formula  symmetry  system  method  V/N [Å³/atom]  measured
ordered FeGa1.5Al2.5  P21, #4  -  r²SCAN  16  -
AsSe  C2/m, #12  -  r2SCAN+rVV10  27  AsSe (P21/c): volume = 26.61 Å³/atom (diffraction)
Sc4Ni18Si13  C2/m, #12  spin polarisation off  r²SCAN  12  -
LaPd6Si3  P4212  -  r²SCAN  17  -
Sc4B3Bi  P-1, #2  -  r²SCAN  17  -
Eu3Cu2Se4  R-3m  -  r²SCAN  24  -
Sc2TiAl  Cmcm, #63  -  r²SCAN  20  -
Zr2TiN4  Pnma, #62  -  r²SCAN  12  -
CuSiO3  P-1, #2  -  r2SCAN+U  11  CuSiO3 (R-3): volume = 15.50 Å³/atom (diffraction)
BaZnSnSe4  Pnnm  -  r²SCAN  31  -
MnPo2  Pa-3, #205  -  r2SCAN+rVV10  30  -
V2GaN  P63/mmc  -  r²SCAN  12  -
MgSe  I-43d, #220  -  r²SCAN  25  -
NiPd6Sn  Fm-3m, #225  -  PBEsol  15  -
AgIn6Ti16Se32  R3m, #160  -  r²SCAN  24  -
Sc2ZrO5  P-1, #2  spin polarisation off  r²SCAN  12  -
HfP2S6  R3, #146  -  r2SCAN+rVV10  23  -
HgGa6GeAs8  F-43m  -  r2SCAN+rVV10  23  -
PtF3  P-1, #2  -  r2SCAN+rVV10  14  -
W3SiN6  Cm, #8  -  r²SCAN  10  -
MnInO(AsO4)  C2/c, #15  -  r2SCAN+U+rVV10  13  -
TiVO4  C2/m, #12  -  r2SCAN+U  12  -
CuGaGeP3  P2221, #17  -  r2SCAN+rVV10  19  -
W4CrFePtCu  P4/nmm, #129  -  r²SCAN  15  -